- Bi₂AcLi₂K (#164): PET-OMat-S (machine-learned potential) bulk elastic modulus 20 GPa
- UB2C (R-3m), S substituting for C, 1 in 6: DFT-HSE06 D(E) averaged from about 0.4 eV below to about 0.4 eV above E_F 0.257 states/eV per atom, spin polarisation in the vicinity of the Fermi level 14.68 %, net μ_spin per cell 11.56 Bohr magnetons, largest atomic spin magnetic moment 1.682 Bohr magnetons
- NiCoTa₄ (#67): SOGGA11 (remark: doubtful: it includes the strain energy of another functional's geometry) ΔH_f -0.22 eV/atom
- Au₂Sc₂Mg (#127): DFT-r2SCAN a 7.633 Å, lattice parameter c 3.499 Å, theoretical density 8.278 g/cm3, average nearest-neighbour interatomic distance 2.828 Å, separation of the closest pair of atoms 2.795 Å
- CuAgBa₂ (#2), neutral vacancy on the silver sublattice (VAg), 32 atoms per supercell, pure elements as reference: PET-OMat-S (machine-learned potential) defect formation energy 0.78 eV
- chalcopyrite AlAgSe₂ (#122): DFT (LDA) calculated maximum bandgap in the neighbourhood of the Fermi energy 0.997 eV, calculated HOMO-LUMO gap 0.997 eV [experiment: band gap = 2.7 eV (powder, diffuse reflectance)]
- Mn₂TaS₆ (#12), two-dimensional structure, layer count 2: v2-sregTM D(E) averaged from about 0.2 eV below to about 0.2 eV above E_F 0.365 states/eV per atom, spin polarisation in the vicinity of the Fermi level -82.59 %, largest atomic spin magnetic moment 2.610 Bohr magnetons
- Zr6PdIn (I4/mmm), (100) surface, 4.4 Å film: WC (remark: doubtful: it includes the strain energy of another functional's geometry) E_surf 1.67 J m⁻²